L12 trinickel silicide by GGA-PBEsol → bulk resistivity at room temperature 36.4 μΩ·cm [lab value: resistivity 90 μΩ cm (295 K, upper end of the range 80–90 quoted in a review's table)]
scandium monohydride [P-3m1, #164] by r²SCAN → bulk resistivity at room temperature 29.3 μΩ·cm
Ti3B4Sb [P-6m2, #187] by GGA-PBEsol → bulk resistivity at room temperature 18.2 μΩ·cm
Hf2WTc2Os intermetallic [P4/mmm, #123] by GGA-PBEsol → bulk resistivity at room temperature 5.9 μΩ·cm
Sc2Mg3Cd3 intermetallic [P-4m2, #115] by r²SCAN → bulk resistivity at room temperature 13.1 μΩ·cm
SrCu [P63/mmc] by r²SCAN → bulk resistivity at room temperature 11.9 μΩ·cm
titanium palladium nitride (Ti2PdN) [P6_3/mmc, #194] by r²SCAN → bulk resistivity at room temperature 34.8 μΩ·cm
barium rhodium tin antimonide (BaRhSn2Sb) [I4mm, #107] by r²SCAN → bulk resistivity at room temperature 31.0 μΩ·cm
platinum zinc phosphide (Pt5ZnP) [P4/mmm, #123] by r²SCAN → bulk resistivity at room temperature 19.0 μΩ·cm
Ti2NbGaB4 [P3m1] by GGA-PBEsol → bulk resistivity at room temperature 23.8 μΩ·cm
ReBe2 intermetallic [Fd-3m, #227] by GGA-PBEsol → bulk resistivity at room temperature 11.7 μΩ·cm
Li3Ag3In2 intermetallic [R3m, #160] by GGA-PBEsol → bulk resistivity at room temperature 9.8 μΩ·cm